Simulation summary

Formula; Symmetry; System; Theory; Remark; Result; measured
24R-SiC; -; +0.5% biaxial strain in the (0001) plane; PBEsol; -; "m_h* (harmonic average over directions) 0.615 mₑ; E_strain 0.926 meV/atom; average in-plane stress (tensile positive) 2.915 GPa"; unstrained SiC (4H, P63mc): hole mass 1 m_e (density-of-states)
Ba2HfZrO6; P4/mmm; -0.8% biaxial strain in the (110) plane; SCAN; doubtful; m_h* (harmonic average over directions) 1.261 mₑ; -
ordered Ge0.25Si0.75O2; C2/m; +2% biaxial strain in the (010) plane; PBE; -; "m_h* (harmonic average over directions) 1.404 mₑ; E_strain 7.766 meV/atom; average in-plane stress (tensile positive) 7.072 GPa"; -
Li5PS4Cl2; Amm2; -1% biaxial strain in the (001) plane; r2SCAN; -; "m_h* (harmonic average over directions) 1.371 mₑ; E_strain 0.967 meV/atom; average in-plane stress (tensile positive) -0.740 GPa"; -
Na2GeO3; Cmc2_1; +2.25% biaxial strain in the (001) plane, other dimensions held; r2SCAN+D3(BJ); -; m_h* (harmonic average over directions) 3.444 mₑ; -
PbSrHfSnO6; Pmmm; at 6 GPa; vdW-DF-cx; doubtful; m_h* (harmonic average over directions) 0.604 mₑ; -
Ba2CaTi3O9; Amm2; -; PBE; -; m_h* (harmonic average over directions) 1.336 mₑ; -
Pb2ZrSnO6; Cm; -; vdW-DF2; -; m_h* (harmonic average over directions) 1.905 mₑ; -
Mg2CdZnO4; P4mm; -; WC; -; m_h* (harmonic average over directions) 0.718 mₑ; -
Ba2TiSnO6; P4/mmm; +1.5% uniaxial strain along [110]; PBEsol; doubtful; m_h* (harmonic average over directions) 1.144 mₑ; -
BaSrBi4O12; P2/m; -; PBE; doubtful; m_h* (harmonic average over directions) 4.870 mₑ; -
InGa3Al2N6; P3m1; -2.4% biaxial strain in the (0001) plane; PBE; -; "m_h* (harmonic average over directions) 0.587 mₑ; E_strain 16.91 meV/atom; average in-plane stress (tensile positive) -9.586 GPa"; -
Sr2HfTiO6; P4/mmm; at 15 GPa; PBEsol; doubtful; m_h* (harmonic average over directions) 1.172 mₑ; -
Pb5SSe2Te2; R3m; -1.2% biaxial strain in the (0001) plane; LAK; -; m_h* (harmonic average over directions) 0.130 mₑ; -
Ge3Si3N8; Cc; +1.2% biaxial strain in the (001) plane; LDA; doubtful; m_h* (harmonic average over directions) 1.329 mₑ; -
ScGaAl2N4; Pm; -; mBJ; doubtful; m_h* (harmonic average over directions) 2.132 mₑ; -
cubic CsPbBr3; Pm-3m; -1.5% uniaxial strain along [110]; LAK; -; "m_h* (harmonic average over directions) 0.212 mₑ; E_strain 0.432 meV/atom; longitudinal stress in uniaxial tension (+) or compression (−) -0.204 GPa"; unstrained CsPbBr3 (Pnma): hole mass 0.26 m_e (angle-resolved photoelectron spectroscopy)
ScBi2AlO6; R3; -; vdW-DF-C09; -; "m_h* (harmonic average over directions) 0.958 mₑ; Hill shear modulus 56.21 GPa; Young's modulus E in the Hill approximation 150.0 GPa; elastic stiffness c11 265.7 GPa; elastic stiffness c12 145.5 GPa"; -
Ga3AlN4; R-3m; -0.75% biaxial strain in the (0001) plane; rVV10; -; m_h* (harmonic average over directions) 0.737 mₑ; -
Sn2PtS5Se; Cm; +3% biaxial strain in the (100) plane; PBE+D3(BJ); -; "m_h* (harmonic average over directions) 0.545 mₑ; E_strain 10.24 meV/atom; average in-plane stress (tensile positive) 2.483 GPa"; -
3R-WS2; -; -; vdW-DF-C09; -; m_h* (harmonic average over directions) 0.607 mₑ; WS2 (single layer, P63/mmc): hole mass 0.39 m_e (monolayer, film, 300 K, parabolic fit of ARPES bands)
Cu2Se; Pn-3m; -; r2SCAN; doubtful; m_h* (harmonic average over directions) 0.775 mₑ; Cu2Se (α, Fm-3m): hole mass 0.5 m_e
ordered Hf0.5Ti0.5O2; Pmn2_1; at 20 GPa; PBE; -; m_h* (harmonic average over directions) 3.526 mₑ; -
Ga2Te3; Cc; -; PBE; -; m_h* (harmonic average over directions) 0.206 mₑ; Ga2Te3 (α, cubic, F-43m): hole mass 0.23 m_e
Zn2SeTe; P3m1; -; LDA; -; "m_h* (harmonic average over directions) 0.200 mₑ; Hill shear modulus 27.53 GPa; Young's modulus E in the Hill approximation 71.85 GPa; elastic stiffness c11 100.2 GPa; elastic stiffness c12 45.48 GPa"; -
3R-MoS2; -; +2.25% shear strain between [0001] and [11-20]; PBE+D3(BJ); -; "m_h* (harmonic average over directions) 0.685 mₑ; E_strain 0.621 meV/atom; shear stress 0.512 GPa"; unstrained MoS2 (2H, P63/mmc): hole mass 0.8 m_e (in the basal plane, 20 K, ARPES)
Zn3SiO5; P4/nmm; -0.5% biaxial strain in the (001) plane; LDA; doubtful; m_h* (harmonic average over directions) 1.407 mₑ; -
SiGeO4; F-43m; -; PBE; doubtful; m_h* (harmonic average over directions) 1.718 mₑ; -
CuTe2I; P21/c; +2.25% shear strain between [001] and [010]; r2SCAN; -; m_h* (harmonic average over directions) 0.793 mₑ; -
AlNbO4; P21; on the lattice of ScNbO4; PBE; doubtful; m_h* (harmonic average over directions) 2.130 mₑ; -
Sn2CSiO8; C2; +1% biaxial strain in the (100) plane; mBJ; doubtful; m_h* (harmonic average over directions) 8.751 mₑ; -
ZnCdSn2O6; R3; -; PBE; -; m_h* (harmonic average over directions) 2.628 mₑ; -